{"compound": "hexagonal Zr4AuGaN2", "space_group": "P-6m2", "system": "neutral missing gallium atom (v_Ga), supercell of 32 atoms", "method": "SG4", "DOS within ~0.4 eV of E_F [states/eV per atom]": 0.597}
{"compound": "monoclinic Ti3Rh2Pt2", "space_group": "C2/m", "system": "substitutional aluminum impurity at the platinum site (Al_Pt), sublattice concentration 1/8", "method": "PBEsol", "DOS within ~0.4 eV of E_F [states/eV per atom]": 0.881}
{"compound": "orthorhombic Cu2O3", "space_group": "Cmmm", "system": "neutral missing copper atom (v_Cu) (site 1 of 3), supercell of 30 atoms", "method": "PBEsol", "DOS within ~0.4 eV of E_F [states/eV per atom]": 0.734, "spin polarization P close to the Fermi level [%]": -8.26, "total spin magnetic moment of the cell [μB]": 3.13, "largest local magnetic moment (spin contribution) [μB]": 0.214}
{"compound": "orthorhombic NbMoS2Se2", "space_group": "Imm2", "method": "SG4", "DOS within ~0.4 eV of E_F [states/eV per atom]": 0.379}
{"compound": "tetragonal UCuAs2", "space_group": "P4/nmm", "system": "substitutional silver impurity at the copper site (Ag_Cu), sublattice concentration 1/8", "method": "r²SCAN", "DOS within ~0.4 eV of E_F [states/eV per atom]": 0.603, "spin polarization P close to the Fermi level [%]": 76.16, "total spin magnetic moment of the cell [μB]": 19.67, "largest local magnetic moment (spin contribution) [μB]": 2.370}
{"compound": "hexagonal YPd2Sb", "space_group": "P63/mmc", "method": "vdW-DF-cx", "DOS within ~0.4 eV of E_F [states/eV per atom]": 0.569}
{"compound": "tetragonal ScFe4Al8", "space_group": "I4/mmm", "system": "substitutional ruthenium impurity at the iron site (Ru_Fe), sublattice concentration 1/8", "method": "GAM", "DOS within ~0.4 eV of E_F [states/eV per atom]": 0.558, "spin polarization P close to the Fermi level [%]": -34.64, "total spin magnetic moment of the cell [μB]": 12.24, "largest local magnetic moment (spin contribution) [μB]": 2.020}
{"compound": "tetragonal MgYPd2", "space_group": "P4/mmm", "method": "PBEsol", "DOS within ~0.4 eV of E_F [states/eV per atom]": 0.418}
{"compound": "Pd3In", "space_group": "Pm-3m", "system": "Zn substituting for In, 1 in 8", "method": "PBEsol", "DOS within ~0.4 eV of E_F [states/eV per atom]": 0.779}
{"compound": "trigonal Ta2W2S7Te", "space_group": "P3m1", "system": "substitutional phosphorus impurity at the sulfur site (P_S) (site 5 of 7), sublattice concentration 1/21", "method": "r2SCAN+D3(BJ)-ATM+SOC", "DOS within ~0.4 eV of E_F [states/eV per atom]": 0.336}
{"compound": "MgTaPd6", "space_group": "P4/mmm", "system": "neutral Pd vacancy (next to 4 Mg and 8 Pd), 32-atom cell", "method": "HISS", "DOS within ~0.4 eV of E_F [states/eV per atom]": 0.185}
{"compound": "rock-salt PuBi", "method": "HSE06", "remark": "not the ground state", "DOS within ~0.4 eV of E_F [states/eV per atom]": 1.399, "spin polarization P close to the Fermi level [%]": 80.18, "largest local magnetic moment (spin contribution) [μB]": 5.121, "expt.": "ordered moment 0.5 μB (for Pu)"}
{"compound": "tetragonal Sr4Mg2In6Al7Cd", "space_group": "P-42m", "system": "dopants far apart", "method": "OFR2", "DOS within ~0.4 eV of E_F [states/eV per atom]": 0.281}
{"compound": "Ti3W5", "space_group": "C2/m", "system": "neutral Ti-on-W antisite (next to 2 Ti and 6 W), 24-atom cell", "method": "HSE06", "DOS within ~0.4 eV of E_F [states/eV per atom]": 0.741}
{"compound": "triclinic Zn2Ga2Al3", "space_group": "P-1", "system": "neutral missing aluminum atom (v_Al) (next to 6 Al, 2 Ga and 4 Zn), supercell of 28 atoms", "method": "r²SCAN", "DOS within ~0.4 eV of E_F [states/eV per atom]": 0.345}
{"compound": "rhombohedral LaNiO3", "method": "SOGGA", "DOS within ~0.4 eV of E_F [states/eV per atom]": 0.372, "spin polarization P close to the Fermi level [%]": -24.33, "largest local magnetic moment (spin contribution) [μB]": 0.472}